Zr4AuIn3 (P4/mmm, no. 123) by r2SCAN → average volume per atom 21.3 Å³ per atom
V2Ir3Zn (P4/mmm, no. 123), under 1.5 GPa pressure by r2SCAN → average volume per atom 13.7 Å³ per atom
AsS (P63mc, no. 186) by r2SCAN+rVV10 (remark: doubtful) → DOS near EF (about ±0.2 eV) 0.768 states/eV per atom
NaBaCdAs (P4/nmm, no. 129) by PBEsol → ΔHf -0.42 eV per atom
CoAuAgIn (I-4m2, no. 119) by AM05 (remark: doubtful: it includes the strain energy of another functional's geometry) → ΔHf 0.15 eV per atom
EuAu (Cmcm, no. 63), (001) in-plane biaxial strain of -1.6% by PBEsol → DOS near EF (about ±0.2 eV) 2.446 states/eV per atom, mean Fermi speed 1.371 10⁵ m/s, spin polarization near the Fermi level 75.91 %, maximum spin magnetic moment on a single atom 6.574 Bohr magnetons, energy relative to the unstrained structure 3.377 meV per atom, mean in-plane stress σ∥ (positive = tensile) -1.062 GPa
CaMgCu2P2 (P-3m1, no. 164) by LDA → DOS near EF (about ±0.2 eV) 0.086 states/eV per atom
Ca2Hf2Ni11Pd (I4/mmm) by r2SCAN → crystal density 9.156 g cm⁻³, average distance from each atom to its closest neighbor 2.616 Å, lattice parameter a 5.366 Å, c lattice constant 14.98 Å, average Hf-site bond length (12 nearest neighbors) 2.641 Å
Fe2BiO (I41/amd) by PBEsol → net spin moment 0.00 μB per atom
Sn3MoSe2Te6 (P3m1, no. 156) by revTPSS (remark: doubtful: it includes the strain energy of another functional's geometry) → ΔHf -0.09 eV per atom
VMnFeAl (F-43m, no. 216) by PBEsol → DOS near EF (about ±0.2 eV) 0.712 states/eV per atom, mean Fermi speed 2.112 10⁵ m/s, spin polarization near the Fermi level -80.75 %, isotropic shear modulus μ (Hill approximation) 127.0 GPa, modulus of elasticity (Hill average) 320.6 GPa, elastic stiffness constant C11 372.6 GPa
NbAu2Zn (Fm-3m, no. 225) by LDA → DOS near EF (about ±0.2 eV) 0.627 states/eV per atom, mean Fermi speed 4.194 10⁵ m/s
CFN (Imm2, no. 44), under 2 GPa pressure by r2SCAN+D3(BJ) (remark: doubtful) → directionally averaged hole effective mass (harmonic mean) 2.668 mₑ
CsPo (Pbam, no. 55) by optB88-vdW → directionally averaged hole effective mass (harmonic mean) 0.591 mₑ
C10H24N2NiO6 (C2, no. 5), under 3 GPa pressure by rVV10 → net spin moment 0.05 μB per atom
Tl2CuMnCl6 (C2/m, no. 12), magnetic ordering: 120° spiral by r2SCAN → net spin moment 0.00 μB per atom
C16H11ClO (P1, no. 1), (001) in-plane biaxial strain of +0.5% by r2SCAN+D3(BJ) → lattice parameter a 3.840 Å, lattice parameter b 6.464 Å, c lattice constant 12.03 Å, crystal density 1.463 g cm⁻³, average distance from each atom to its closest neighbor 1.168 Å, min. Cl–1NN distance 1.735 Å [lab value: C16H11ClO (P1): a = 3.865, b = 6.523, c = 12.17 Å (single crystal, 100 K, single-crystal X-ray diffraction, on the paper's own axes)]
Ba2Sr2Se3Te (I4/mmm, no. 139) by TM → conduction-band effective mass 0.39 mₑ
Hf3TiCr2Si4 (Amm2, no. 38), uniaxially strained by +2% along [100], zero transverse strain by PBEsol → DOS near EF (about ±0.2 eV) 0.548 states/eV per atom, energy relative to the unstrained structure 4.873 meV per atom, uniaxial stress (tension positive) 5.015 GPa
Mg2CdZnO4 (P3m1, no. 156), (0001) in-plane biaxial strain of +2.4% by r2SCAN (remark: doubtful) → mean electronic dielectric constant ε∞ 3.781, directionally averaged long-wavelength refractive index 1.945
MgZnHg2SeTe3 (Amm2, no. 38) by PBEsol → average volume per atom 30.8 Å³ per atom
NpSi2 (C2/c, no. 15), (001) in-plane biaxial strain of +3% by HSE06 → net spin moment 0.00 μB per atom
RbPbBr3 (Pnma, no. 62) by PBEsol → average volume per atom 34.7 Å³ per atom
HgS (P3m1, no. 156) by HSE06 → average volume per atom 26.0 Å³ per atom [lab value: HgS (F-43m): volume = 25.05 Å³/atom (diffraction)]